Compound & Symmetry & Case & experiment & Theory & Remark & Result \\
\hline
tetragonal Ba₂CoNiTe₄ & P4mm, tetragonal & - & - & SevenNet-l3i5 (machine-learned potential) & without LO-TO splitting & top zone-centre optical mode 155 cm⁻¹ \\
tetragonal SnSi₂ & I4/mmm, tetragonal & under biaxial strain of -0.75% in the (110) plane & - & PBE & - & DOS within ~0.2 eV of E_F 0.448 states/eV per atom; ⟨v_F⟩ 12.92 10⁵ m/s \\
alpha-MgH2 & P42/mnm & - & a = 4.518, c = 3.021 Å (rutile, powder, synchrotron XRD), density = 1.38 g/cm³ & PBE & - & unit-cell parameter a 4.518 Å; c 3.014 Å; density 1.421 g/cc; average distance from each atom to its closest neighbor 1.945 Å; minimum first-shell distance around Mg 1.945 Å; distance from Mg to its farthest first-shell neighbor 1.958 Å \\
Pt7Si4 & P-6m2 & - & - & rSCAN & - & DOS within ~0.4 eV of E_F 0.358 states/eV per atom \\
monoclinic ordered AlP₀.₅As₀.₅ & Cm, monoclinic & +1% axial strain in the [100] direction & - & rev-vdW-DF2 & doubtful: it includes the strain energy of another functional's geometry & elastic strain energy 0.042 meV/atom \\
MgCdSnGeO6 & R3 & +1.5% biaxial strain in the (0001) plane & - & r2SCAN & - & volume per atom 11.2 Å³ per atom \\
GaSbSeTe₂ & - & two-dimensional (2D) nanosheet & - & HSE06 & - & theoretical energy band gap 1.27 eV \\
monoclinic TiTaC₂ & C2/m, monoclinic & +2.25% axial strain in the [001] direction & - & PBEsol & - & DOS within ~0.2 eV of E_F 0.289 states/eV per atom; elastic strain energy 7.883 meV/atom; stress along the uniaxial loading direction (positive for tension) 11.11 GPa \\
CoNbO4 & Cmmm & at 5 GPa & - & WC & - & DOS within ~0.2 eV of E_F 0.334 states/eV per atom \\
tetragonal KYCr₂O₆ & P4/mmm, tetragonal & - & - & PBE & - & Fermi-level density of states 0.356 states/eV per atom; spin polarization around the Fermi energy 100 %; maximum local spin moment 1.570 μB \\
cubic GeTe (germanium telluride) & F4̄3m, cubic & - & GeTe (Fm-3m): volume = 26.81 Å³/atom (diffraction) & RPBE & - & volume per atom 40.3 Å³ per atom \\
cubic cesium cadmium chloride & Pm3̄m, cubic & - & - & PW91 & - & modulus of rigidity (Hill average) 14.25 GPa; Young's modulus (Voigt–Reuss–Hill average) 36.97 GPa; second-order elastic constant C11 53.77 GPa; second-order elastic constant C12 18.76 GPa; second-order elastic constant C44 12.41 GPa \\
Hf2S & P63/mmc & at 4 GPa & - & PBE & - & volume per atom 18.9 Å³ per atom \\
orthorhombic FeNi₇ & Cmmm, orthorhombic & +1.2% axial strain in the [001] direction & - & EAM (force field) & - & volume per atom 11.0 Å³ per atom \\
monoclinic SnSi₂O₆ & C2, monoclinic & - & - & PBE & - & volume per atom 14.9 Å³ per atom \\
orthorhombic ordered Sn₀.₂₅Ge₀.₂₅Si₀.₅O₂ & Cmm2, orthorhombic & - & - & MACE-MPA-0+D3(BJ) (machine-learned potential) & - & modulus of rigidity (Hill average) 149.2 GPa; Young's modulus (Voigt–Reuss–Hill average) 371.7 GPa \\
trigonal In₂AlP₂As & P3m1, trigonal & pressurized to 3 GPa & - & GFN1-xTB (tight binding) & - & volume per atom 23.7 Å³ per atom \\
monoclinic Sc₂Ti₂O₇ & C2/m, monoclinic & +1.5% biaxial strain in (010), no Poisson relaxation & - & PBE & - & theoretical direct band gap 3.775 eV \\
wurtzite cadmium selenide & - & - & band gap = 1.7 eV (hexagonal) & HSE06@PBE & - & theoretical direct band gap 1.372 eV \\
orthorhombic EuB₂C & Pbam, orthorhombic & - & - & PBE+U & - & maximum local spin moment 6.680 μB \\
cubic MoNiSi & F4̄3m, cubic & cell parameters taken from TaNiSi & - & PBEsol & - & net spin moment 0.53 μB per atom \\
Mo4S4Se3Te & Pm & - & - & r2SCAN+rVV10 & - & volume per atom 20.1 Å³ per atom \\
cubic AgHgH₃ & Pm3̄m, cubic & - & - & PBEsol & - & DOS within ~0.2 eV of E_F 0.204 states/eV per atom; second-order elastic constant C11 86.72 GPa; second-order elastic constant C12 63.75 GPa; second-order elastic constant C44 -25.89 GPa \\
trigonal ordered In₀.₂₅Ga₀.₇₅Se₀.₅S₀.₅ & P3m1, trigonal & under biaxial strain of +3% in the (0001) plane & - & HSE06@PBE & - & theoretical direct band gap 1.001 eV \\
tetragonal ordered Hf₀.₅Ti₀.₅NbO₄ & I4̄2m, tetragonal & - & - & MACE-MPA-0 (machine-learned potential) & - & lowest zone-centre optic mode frequency (negative when imaginary) 43.84 cm⁻¹ \\
orthorhombic ZnGaAlO₄ & Imma, orthorhombic & under biaxial strain of +2.4% in the (001) plane & - & PBE & doubtful & reciprocal of the direction-averaged inverse hole effective mass 1.460 mₑ \\
SnGe & P63mc & - & - & GFN1-xTB (tight binding) & - & energy relative to zinc blende 19.19 meV/atom \\
orthorhombic YGaAlN₃ & Imm2, orthorhombic & under biaxial strain of +2.4% in the (001) plane & - & PET-OMat-S (machine-learned potential) & - & elastic strain energy 15.67 meV/atom; average in-plane stress (σ_xx + σ_yy)/2 (tensile > 0) 8.984 GPa \\
GeCSi6 & Cm & -1.2% biaxial strain in the (100) plane & - & r2SCAN & - & theoretical energy band gap 0.00 eV \\
monoclinic BiAsN₂F₂ & C2/c, monoclinic & strained +1.5% in shear between [001] and [010] & - & PBE+D3 & doubtful: the k-points may have missed a band edge, or a crossing of bands & reciprocal of the direction-averaged inverse hole effective mass 0.702 mₑ \\
monoclinic CaSn₂CdO₄ & Pm, monoclinic & pressurized to 3 GPa & - & LDA & - & volume per atom 16.5 Å³ per atom \\
rock-salt scandium bismuthide & Fm3̄m, cubic & - & - & SevenNet-0 (machine-learned potential) & - & polycrystalline longitudinal sound velocity 3.123 km s⁻¹; polycrystalline transverse sound velocity 1.456 km s⁻¹; θ_D from elastic constants 161.5 K \\